HSE06 predicts that scheelite-type LuVO4 (ε_biax = -1% in the (110) plane) has a computed band gap of 4.1 eV. When LuVO4 (I41/amd) is measured, the optical gap is 3.76 eV (at an unstated temperature, by optical absorption, on a single crystal).

GW (G0W0@r²SCAN) gives Li3BrICl in Cc, #9 (ε_biax = +1.5% in the (100) plane) a computed band gap of 7.0 eV.

v2-sregTM gives ordered Ba0.5Sr1.5Zn in P4mm, #99 (+2% [001] uniaxial strain, lateral dimensions fixed) a computed band gap of 0.0 eV.

PBEsol gives Hf2Ir in I4/mcm, #140 a computed band gap of 0.0 eV.

HSE06 gives Nb8Ag in I4/mmm, #139 (+1% biaxial (001) strain at constant perpendicular cell length) a computed band gap of 0.0 eV.

DD-r²SCANH gives Zn3PI3 in Pm, #6 a computed band gap of 3.6 eV.

HISS gives WNbMo4 in P-3m1, #164 a computed band gap of 0.0 eV.

BEEF-vdW gives MgCdGe2P4 in I-4, #82 (at the lattice parameters of MgCdSi2P4) a computed band gap of 1.6 eV.

vdW-DF gives rutile MoO2 (sheared by +1.2% between the [110] and [001] axes) a computed band gap of 0.0 eV.

LDA predicts that Bi3O4Br in P4/mmm has a computed band gap of 0.7 eV.

r2SCAN predicts that PF5 in P63/mmc, #194 (at 1.5 GPa) has a computed band gap of 8.7 eV.

MS-B86bl predicts that VOs in Pm-3m, #221 has a computed band gap of 0.0 eV.

HSE06 gives Sb3Al2PAs4 in R3m, #160 a computed band gap of 0.0 eV.

LDA predicts that Sc2YGaN4 in R3m, #160 has a computed band gap of 0.4 eV.

r²SCAN+rVV10 predicts that SnSSe in P21/m, #11 has a computed band gap of 1.0 eV. Experiment gives SnSSe (alloy, P-3m1) a band gap of 1.59 eV (nanostructure, diffuse reflectance).

evGW@r²SCAN gives ordered Ga0.6Al0.4N in Imm2, #44 a computed band gap of 4.5 eV. In experiments on Ga0.6Al0.4N (alloy, wurtzite, P63mc), the band gap is 4.22 eV (film, 295 K, optical transmission).

HSE06 predicts that MgAu3 in I4/mmm, #139 has a computed band gap of 0.0 eV.

TPSS predicts that Zr3Ag in Pm-3n, #223 (at the lattice parameters of Zr3Zn) has a computed band gap of 0.0 eV.

r2SCAN predicts that ScPt2Ag in I4/mmm (on the lattice of ScPt2Zn) has a computed band gap of 0.0 eV.

HSE06 predicts that Nb2TaTiSi2 in Immm has a computed band gap of 0.0 eV.

HSE06 gives CaAg2Se2 in P-3m1, #164 (at the lattice parameters of SrAg2Se2) a computed band gap of 1.4 eV.

evGW0@r²SCAN predicts that Ca2MgSe3 in P-3m1, #164 (at the lattice parameters of Ca2MgS3) has a computed band gap of 3.6 eV.

PBEsol gives MgZr3C in Pm-3m, #221 a computed band gap of 0.0 eV.

HISS predicts that Ti3Te2Se in R32 has a computed band gap of 0.0 eV.